Simulation summary

We ran DFT-r2SCAN on Hg4SeS3 in P3121 and found that its magnetic moment is 0.00 Bohr magnetons per atom.
We ran DFT-r2SCAN on BaPdGa in #62 and found that its calculated density is 6.63 g/cm³, its energy relative to the most stable decomposition products is 92 meV per atom, its E_coh per atom is 3.61 eV per atom and its DOS at EF is 0.65 per eV per atom.
When a Ca2NdNbO6(1 0 -1) slab in #7 is calculated with DFT-r2SCAN, the E_surf is 1.24 J/m^2.
When HgZn3Se4 in #31 is calculated with r2SCAN+rVV10, the volume per atom is 23.9 Å^3/atom.
We ran DFT-HSE06 on BaGa2GeS6 in #1 and found that its computed minimum vertical gap between the valence and conduction bands is 3.91 eV and its computed band gap with SOC is 3.83 eV. In experiments on BaGa2GeS6 (alloy, R3), the band gap is 3.23 eV. In experiments on BaGa2GeS6 (trigonal, R3), the band gap is 3.26 eV.
When Gd2Mo2O7 in #88 is calculated with r2SCAN+U, the G is 90 GPa and the Young's modulus (Y) is 234 GPa.
When an YZr2N3(1 1 2) slab in #139 is calculated with DFT-PBEsol, the E_surf is 1.80 J/m^2.
When a NbRu2Be(1 0 0) slab in #225 is calculated with DFT-r2SCAN, the E_surf is 2.73 J/m^2.
When ZnSnBiSb in R3m is calculated with r2SCAN+rVV10, the magnetic moment is 0.00 Bohr magnetons per atom.
We ran DFT-r2SCAN on CuSbAs2 in #122 and found that its volume per atom is 24.2 Å^3/atom.
When MnPt15Sc16O56 in #166 is calculated with DFT-HSE06, the computed Eg is 3.10 eV.
When Sr2Ti6O11N2 in C2/m is calculated with DFT-r2SCAN, the G is 70 GPa and the Young's modulus (Y) is 180 GPa.
When Cs2Mo3As3 in #187 is calculated with DFT-r2SCAN, the E_form is -0.44 eV per atom.
We ran DFT-r2SCAN on K16TiSi7Se8S16 in Cm and found that its clamped-ion permittivity ε∞ computed with the r2SCAN functional is 3.52.
When AgMo6Se8 in #148 is calculated with DFT-r2SCAN, the computed Eg is 0.00 eV. In the lab, AgMo6Se8 (R-3) shows a band gap of 0 eV (Chevrel phase, a metal, no gap).
When Mg3CdSe4 in #31 is calculated with r2SCAN+rVV10, the hydrogenic donor binding energy is 58.3 meV, the aB* of a hydrogen-like donor is 17.0 Å and the effective static dielectric constant seen by a point charge is 7.3.
We ran r2SCAN+U on BaAu2O4 in #88 and found that its compression modulus is 104 GPa.
When BaRh2In5 in #71 is calculated with DFT-r2SCAN, the calculated density is 7.87 g/cm³, the energy relative to the most stable decomposition products is 22 meV per atom, the E_coh per atom is 3.63 eV per atom and the DOS at EF is 0.50 per eV per atom.
When Sc3In5O12 in #230 is calculated with DFT-HSE06, the computed minimum vertical gap between the valence and conduction bands is 3.30 eV.
When a W2B3(0 1 3) slab in #44 is calculated with DFT-r2SCAN, the E_surf is 2.39 J/m^2.
We ran r2SCAN+rVV10 on Y5Te7 in C2/m and found that its calculated density is 5.56 g/cm³, its energy relative to the most stable decomposition products is 12 meV per atom, its E_coh per atom is 4.94 eV per atom and its DOS at EF is 0.25 per eV per atom.
When a Th3P4-type La3Te4(1 0 0) slab is calculated with DFT-r2SCAN, the E_surf is 0.51 J/m^2.
We ran DFT-r2SCAN on Al(IO3)3 in #173 and found that its compression modulus is 40 GPa.
When La3Ni2Cu3 in Cmcm is calculated with DFT-r2SCAN, the magnetic moment is 0.00 Bohr magnetons per atom.